DFT results

When the (010) face of LuTaO$_4$ (lutetium orthotantalate) (Pc, #7) (5.0 Å film) is calculated with revPBE, the ionization energy is 7.17 eV.
We ran SevenNet-l3i5 (machine-learned potential) on ScGaAlInO$_6$ (R3, #146) and found that its bulk modulus is 168 GPa.
We ran GGA-PBEsol on the (100) Si$_2$CN$_4$ surface (Aea2, #41) (5.5 Å film) and found that its electron affinity is 2.90 eV.
When a neutral Pd vacancy (next to 10 Ni and 2 Pd) in PdNi (C2/m) (24-atom cell, Ni-rich) is calculated with r²SCAN (remark: doubtful: it includes the strain energy of another functional's geometry), the formation energy is 1.49 eV.
We ran WC on the neutral zirconium vacancy in ZrTi$_2$N$_3$ (P$\bar{3}$m1, #164) (24-atom cell) and found that its density of states within about 0.4 eV of the Fermi level is 0.363 states/eV per atom.
When a cadmium substitutional on gallium (site 1 of 3) in In$_2$Ga$_3$AlAs$_6$ (Pm, #6) (1 in 6) is calculated with GGA-PBEsol, the lattice constant a is 7.103 Å, the lattice constant b is 4.135 Å, the lattice constant c is 10.18 Å, the mean distance from the doped site to its 4 nearest neighbours is 2.572 Å and the change in volume per atom is 1.305 %.
When SiO$_2$ (silicon dioxide) (Cc, #9) is calculated with non-SCC DFTB (tight binding), the volume is 14.3 Å³ per atom. Experiment gives it a volume of 14.65 Å³/atom (diffraction).
When the (11$\bar{2}$0) face of Sr$_2$NI (strontium nitride iodide) (R$\bar{3}$m, #166) (4.0 Å film) is calculated with GGA-PBEsol, the surface energy is 0.37 J/m².
When Al$_4$PSbAs$_2$ (Pm, #6) is calculated with PBE+D3(BJ), the Vickers hardness (empirical estimate) is 6.012 GPa, the longitudinal speed of sound in a polycrystal is 5.831 km/s, the transverse speed of sound in a polycrystal is 3.321 km/s and the elastic Debye temperature is 383.1 K.
When MnCo$_2$Pd (P4mm, #99) is calculated with GGA-PBE, the formation energy is 0.01 eV per atom.
We ran PBE0@PBE on the (100) GeSiN$_2$O surface (P2$_1$, #4) (14.5 Å film) and found that its theoretical band gap is 5.12 eV.
When the (110) surface of chalcopyrite MgSiP2 (I-42d) (8.1 Å film) is calculated with LDA (remark: doubtful: it includes the strain energy of another functional's geometry), the surface energy is 0.99 J/m².
When Cr$_3$TaCN$_3$ (P3m1, #156) is calculated with GGA-PBE, the density of states within about 0.2 eV of the Fermi level is 0.403 states/eV per atom.
When a 2D sheet of BaCaBi$_2$S$_4$F$_2$ is calculated with HSE06@PBE, the theoretical band gap is 1.39 eV.
We ran r²SCAN on CsKHCl (P4mm, #99) and found that its theoretical widest gap near the Fermi level is 3.341 eV and its theoretical gap between filled and empty levels is 3.341 eV.
When a 2D sheet of HfZr$_3$S$_8$ (P$\bar{3}$m1, #164) (2 layers) is calculated with HSE06@PBE, the theoretical band gap is 1.99 eV.
When the neutral aluminum vacancy in Cu$_3$Al (P4/mmm, #123) (32-atom cell) is calculated with GGA-PBEsol, the mean outward shift of the defect site's first shell of neighbours is -0.035 Å and the largest shift of a host atom is 0.043 Å.
We ran RPBE on BaSrSi$_4$ (C222$_1$, #20) and found that its theoretical band gap is 0.00 eV.
When a neutral sulfur antisite on the gallium site (next to 1 Ga and 3 Se) in Ga$_2$SeS (P$\bar{6}$m2, #187) (32-atom cell) is calculated with LDA, the net spin moment of the cell is 1 μB and the largest spin moment on one atom is 0.504 μB.
We ran r2SCAN+D3(BJ)-ATM on Br substituting for Se in In4SeS3 (Pm) (1 in 4) and found that its substitution energy is 0.40 eV.
When a copper substitutional on cobalt in CaF2-type cobalt disilicide (1 in 8) is calculated with vdW-DF-cx, the density of states within about 0.4 eV of the Fermi level is 0.285 states/eV per atom.
When the (100) HfSi$_4$C$_5$ surface (I$\bar{4}$, #82) (14.1 Å film) is calculated with LDA, the electron affinity is 5.24 eV.
We ran GGA-PBEsol on the (0001) surface of D019 MoCo3 (P63/mmc) (8.2 Å film) and found that its work function is 5.13 eV.
We ran GGA-PBEsol on the (11-20) surface of ZnSiCS (R3m) (6.6 Å film) and found that its mean distance to the nearest neighbour is 1.951 Å, its distance between the film's outermost nuclei is 6.008 Å and its shortest distance between two atoms is 1.766 Å.